| Formula | Space group | Method | Result | experiment |
|---|---|---|---|---|
| Ti2CrO6 | C2/m | r2SCAN+U | density 4.44 g/cm³ | - |
| CoB | P2_13 | PBE | formation energy -0.12 eV/atom | - |
| Ni3Li5O8 | Cm | r2SCANh | theoretical least direct gap 1.83 eV; density 4.50 g/cm³ | - |
| BeKPO4 | R3 | r2SCAN | volume 12.8 Å³/atom | BeKPO4 (Pna21): volume = 12.51 Å³/atom (diffraction) |
| FeZnSi2O6 | C2/c | r2SCAN+U | theoretical least direct gap 2.60 eV | - |
| NaAuCO3 | Pnma | r2SCAN | theoretical least direct gap 1.66 eV | - |
| RbSnBr3 | Pnma | r2SCAN+rVV10 | density 4.12 g/cm³; energy above competing phases 23 meV/atom; cohesive energy 3.06 eV/atom | - |
| imiterite (HgAg2S2) | P2_1/c | r2SCAN+D4 | density 7.83 g/cm³; energy above competing phases 0 meV/atom | density = 7.85 g/cm³ (imiterite) |
| Fe4ZnCaLi4O10 | Cm | r2SCAN | magnetic moment 0.00 μB/atom | - |
| HfMn6Ga2Ge4 | P6/mmm | r2SCAN | volume 14.2 Å³/atom | - |
| AgK2F6 | C2/m | PBE0 | band gap by PBE0 2.87 eV | - |
| La2FeAlO6 | P21/c | r2SCAN+U | volume 11.6 Å³/atom | - |